First-principles data

1. Tm₂Zn₁₇ (R-3m): the Hubbard-I limit (on PBEsol, with multiplets scaled to measurement) f ion's valence in the Hubbard-I limit 3, energy to bring an electron from the filled bands into the f shell, in the Hubbard-I limit 1.5 eV
2. YbAgSn (P-6m2): the Hubbard-I limit (on PBEsol, with multiplets scaled to measurement) f ion's valence in the Hubbard-I limit 2